Computed values

Within GGA-PBEsol, Ga incorporated on the Al sublattice (site 5 of 6) in Ti2CoAl3 in Pmm2, #25 (x_Ga = 16.7%) is found to have a density of states within about 0.4 eV of the Fermi level of 0.795 states/eV per atom, a spin polarisation near the Fermi level of -1.06 %, a net spin moment of the cell of 1.286 μB and a largest spin moment on one atom of 0.860 μB.
K2PbSiTe4 (010) in C2/m, #12 (4.2 Å thick) was studied in WC (remark: doubtful: it includes the strain energy of another functional's geometry), where its surface energy equals 0.10 J/m².
Within DFT-LDA, Ge incorporated on the Al sublattice in ordered AlP0.5Sb0.5 in P-4m2, #115 (1 out of 16) is found to have a calculated widest gap near the Fermi level of 0.223 eV and a calculated gap between filled and empty levels of 0.000 eV.
Within PBE+D3(BJ), GaTeCl in Pnnm is found to have a volume of 28.6 Å³ per atom. Experiment gives GaTeCl (Pnnm) a volume of 28.80 Å³/atom (diffraction).
Within GGA-PBEsol, Cd incorporated on the Sn sublattice in zeta′-Au5Sn (1 out of 4) is found to have a lattice constant a of 5.051 Å, a lattice constant c of 14.45 Å, a mean distance from the doped site to its 12 nearest neighbours of 2.916 Å and a change in volume per atom of -0.628 %.
body-centered tetragonal In (001) (11.2 Å thick) was studied in r2SCAN+D3(BJ), where its work function equals 4.10 eV. Experiment gives In (tetragonal, In type, I4/mmm) a work function of 4.08 eV.
Within PBE+D3(BJ), ordered In0.5Ga0.5Se in R3m, #160 is found to have a lattice constant a of 3.893 Å and a lattice constant c of 24.37 Å.
Within revPBE, Na2CdSnSe4 (010) in C2/m, #12 (8.0 Å thick) is found to have an electron affinity of 3.75 eV.
InP (110) (10.5 Å thick) was studied in PBE+D3(BJ), where its surface energy equals 0.82 J/m². Measurements on it find a surface energy of 0.86 J/m² ((110) face, fracture surface energy).
TiSi (010) in Cmmm, #65 (10.3 Å thick) was studied in PBE+rVV10L, where its density of states within about 0.2 eV of the Fermi level equals 0.715 states/eV per atom.
Within GGA-PBEsol, corundum V2O3 in R-3c, #167 (remark: doubtful) is found to have a density of states within about 0.2 eV of the Fermi level of 0.308 states/eV per atom and a spin polarisation near the Fermi level of 18.14 %.
GaSbTe3 in R3m, #160 was studied in DFT-LDA, where its volume equals 28.3 Å³ per atom.
Within GGA-PBEsol, Cd incorporated on the In sublattice in InAlO3 in R32, #155 (1 out of 8) is found to have a substitution energy of 2.86 eV.
Within r²SCAN, La2YScO6 in Cm, #8 is found to have a calculated band gap of 3.82 eV.
The (100) surface of InGaP2 in Pmn21 (4.0 Å film) was studied in DFT-LDA, where its ionization potential equals 5.87 eV.
Within r²SCAN, cubic perovskite SrTiO3 is found to have a bulk modulus of 189 GPa. Measurements on it find a bulk modulus of 173.3 GPa (cubic perovskite).